[MACE-MPA-0+D3(BJ) (machine-learned potential)] LaCuOSe in P4/nmm, +1% uniaxial strain along [100]: volume = 17.6 A^3/atom [experiment: unstrained LaCuOSe (P4/nmm): volume 18.19 Å³/atom (diffraction)]
[r2SCAN+D3(BJ)] BiSbTe3 in P3m1: a = 4.337 Å, unit-cell edge length c = 31.11 Å, calculated density = 7.014 g/cm^3, average nearest-neighbor distance = 3.064 Å, distance from antimony to the closest atom in its first coordination shell = 3.008 Å, longest Sb–X distance (X = first-shell neighbor) = 3.173 Å
[PW91] Na2FeO3 in Cmc21, +1% biaxial strain in the (001) plane: net magnetization = 0.00 μB/atom
[rev-vdW-DF2] trigonal HgGeSb₂Te₅ in P3m1: ΔEf = -0.09 eV/atom
[r²SCAN] ZrNbRu2Si2 in Pm, +1% biaxial strain in the (010) plane: density of states N(E) averaged over approximately EF ± 0.4 eV = 0.609 states/eV per atom, E_strain = 2.600 meV/atom, average in-plane stress (tensile positive) = 2.461 GPa
[LDA] trigonal ordered InTe₀.₂₅Se₀.₂₅S₀.₅ in P3m1: single-crystal elastic constant C44 = 11.58 GPa, νH = 0.279
[WC] cubic copper(II) sulfide (CuS) in F4̄3m: density of states N(E) averaged over approximately EF ± 0.2 eV = 0.787 states/eV per atom, mean Fermi velocity ⟨vF⟩ = 5.091 10⁵ m/s
[PBEsol] A-gadolinium oxide, uniaxial strain ε = -3% along [112̄0]: direction-averaged hole mass mh (harmonic mean) = 1.024 m0, largest on-site spin moment = 6.777 Bohr magnetons, E_strain = 3.589 meV/atom, σ_uniaxial (tensile > 0) = -2.656 GPa
[WC] CoAl in P3m1: density of states N(E) averaged over approximately EF ± 0.2 eV = 0.890 states/eV per atom, mean Fermi velocity ⟨vF⟩ = 2.435 10⁵ m/s, spin polarization near EF = -41.54 %, largest on-site spin moment = 1.241 Bohr magnetons
[PBE] LuScTa2O8 in P2, +2.25% uniaxial strain along [001]: a = 4.890 Å, unit-cell parameter b = 5.769 Å, unit-cell edge length c = 5.333 Å, calculated density = 7.842 g/cm^3, average nearest-neighbor distance = 1.986 Å, distance from lutetium to the closest atom in its first coordination shell = 2.193 Å
[r²SCAN] tetragonal ordered Hf₀.₂₅Zr₀.₅Ti₀.₂₅S₂ in I4̄2m: volume = 20.5 A^3/atom
[PET-OMat-S (machine-learned potential)] orthorhombic In₂GaS₃ in Immm, (001)-plane biaxial strain: +1.5%: volume = 22.4 A^3/atom
[rev-vdW-DF2] hexagonal FeTaS₄ in P6̄m2, (0001)-plane biaxial strain: +4.5%: density of states N(E) averaged over approximately EF ± 0.2 eV = 0.738 states/eV per atom, spin polarization near EF = -22.79 %, largest on-site spin moment = 1.689 Bohr magnetons, E_strain = 42.26 meV/atom, average in-plane stress (tensile positive) = 7.755 GPa
[PET-MAD-S 1.6 (machine-learned potential)] trigonal silicon carbide (SiC) in P3m1, (101̄0)-plane biaxial strain: +2.4%: volume = 10.8 A^3/atom [experiment: unstrained SiC (R3m): volume 10.33 Å³/atom (diffraction)]
[r²SCAN] monoclinic Zn₂MnFeF₁₀ in P2₁/c: net magnetization = 0.00 μB/atom
[PBE+U] Sr2CrV2O9 in Cc: volume = 13.7 A^3/atom